Computed values

At the r²SCAN+rVV10 level, Cs2Pd2Sb in R-3m (remark: the magnetic order is undecided) shows a maximum local moment m_max of 0.02 μ_B, a saturation magnetization of 0.02 T and an absolute DOS spin polarization at EF of 3 %. According to r²SCAN+rVV10, CdCu2GeSTe3 in Cm has a density of 5.85 g/cc, an E_hull (compound itself excluded from the hull) of 34 meV per atom and a crystal binding energy relative to isolated atoms of 3.29 eV atom⁻¹. According to r2SCAN meta-GGA, NiAs-type chromium antimonide has a compression modulus of 76 GPa. At the r2SCAN meta-GGA level, SrCaNi2Zn2 intermetallic in Pmc21 shows a total magnetic moment per atom of 0.00 μ_B/atom. According to HSE06 hybrid DFT, In2HfS3 in P21/m has a total magnetic moment per atom of 0.00 μ_B/atom. At the r2SCAN meta-GGA level, MnIn31O32 (manganese indium oxide) in I4mm (remark: the magnetic order is undecided) shows a total magnetic moment per atom of 0.06 μ_B/atom. According to r2SCAN meta-GGA, AlB2-type chromium diboride has a ΔEf of -0.35 eV atom⁻¹. Measurements on it find a formation enthalpy of -31 kcal/mol (C32, hexagonal). At the r2SCAN meta-GGA level, Ti5Ir intermetallic in C2/m shows an area-weighted mean surface energy from the Wulff construction of 2.12 J m-2, a relative area of the most exposed facet family in the Wulff construction of 16 %, an ECS flatness of 1.02, an elongation of the equilibrium crystal shape of 1.06, an ECS sphericity of 0.96 and an E_form (5 nm NP) of -0.151 eV atom⁻¹. According to r²SCAN+rVV10, the (210) surface of MgHg3Te4 in P-43m has a surface energy per unit area of 0.30 J m-2. According to a search for hops corrected in HSE06 (with a learned potential, which alone relaxed some or all structures), MgSnF4 in C2 (ion: F, by: vacancy, directions: 1) has a V_F hopping barrier E_mig for the easiest percolating pathway at the HSE06 level of 0.34 eV. At the vdW-DF-cx level, YBiTe3 (yttrium bismuth telluride) in R3m shows a total magnetic moment per atom of 0.00 μ_B/atom. At the r2SCAN meta-GGA level, La5Cu6 intermetallic in Cmmm shows a density of 6.80 g/cc, an E_hull (compound itself excluded from the hull) of 17 meV per atom, a crystal binding energy relative to isolated atoms of 4.07 eV atom⁻¹ and a density of states at the Fermi level of 0.73 per eV per atom. According to r²SCAN+rVV10, YCoZn11 intermetallic in C2/m has an atomic volume of 14.6 A^3/atom. According to r²SCAN, against HSE06's band edges, Sn on Bi's site in Bi28Mo2O47 in P1 has a donor CTL below the CB minimum of 1.10 eV, an EA − EV of 1.59 eV, a deepest defect level measured from the nearest band edge of 1.10 eV, a defect PL peak position of 0.44 eV and a classical carrier capture barrier ΔEb of 0.04 eV. At the r²SCAN+U level, LiMnTiO4 (lithium manganese titanium oxide) in P4322 shows a density of 3.89 g/cc and an E_hull (compound itself excluded from the hull) of 25 meV per atom. At the r²SCAN+rVV10 level, the (310) face of Ti3AlC (titanium aluminum carbide) in Pm-3m shows a surface energy per unit area of 2.73 J m-2. According to GGA-PBEsol, mercuric telluride (HgTe) in F-43m has a modulus of elasticity in shear of 14 GPa and a modulus of elasticity of 38 GPa. As measured, it has a shear modulus of 14.7 GPa and a Young's modulus of 39.4 GPa (290 K, Hill average from single-crystal stiffnesses). At the r²SCAN+D4 level, 1T-RhTe2 in P-3m1 shows a density of 8.24 g/cc, an E_hull (compound itself excluded from the hull) of 39 meV per atom and a density of states at the Fermi level of 0.53 per eV per atom. Experiment gives RhTe2 (P-3m1) a density of 8.26 g/cm³ (X-ray density). According to r2SCAN meta-GGA, Ba3Mo2O8 (barium molybdenum oxide) in C2/c has a maximum local moment m_max of 0.36 μ_B, a saturation magnetization of 0.00 T and a ferromagnetic stabilization energy relative to the lowest competing magnetic order of -15 meV per magnetic atom. According to G₀W₀@r²SCAN, zinc metagermanate ilmenite (start: r²SCAN, carriers: electrons) has a minimum eigenvalue of the G0W0 electron effective mass tensor of 0.26 m_0, a G0W0 electron effective mass along the heaviest direction of 0.28 m_0, an assured G0W0 electron DOS effective mass of 0.26 m_0, a Nv*K* (electrons, G_0W_0) of 1 and an assured electron complexity factor (G0W0) of 1. According to r2SCAN meta-GGA, La2Ni9Sb (lanthanum nickel antimonide) in Cmmm (remark: with spin-orbit coupling) has an E_hull (compound itself excluded from the hull) of 71 meV per atom. At the RPBE level, a (110)-oriented chalcopyrite silver indium telluride surface (remark: on (110), C nearest to In, O to In and Te) shows a dissociative chemisorption energy of CO2 with fragments on neighbouring sites at the RPBE level of 2.40 eV. According to r2SCAN meta-GGA, a (110)-oriented AsPt4Si2Sr2 surface in I-4m2 has a surface energy per unit area of 0.95 J m-2. According to r2SCAN meta-GGA, thortveitite-type indium disilicate has a density of 5.01 g/cc, an E_hull (compound itself excluded from the hull) of -22 meV per atom and a crystal binding energy relative to isolated atoms of 5.60 eV atom⁻¹. Experiment gives it a density of 5.112 g/cm³.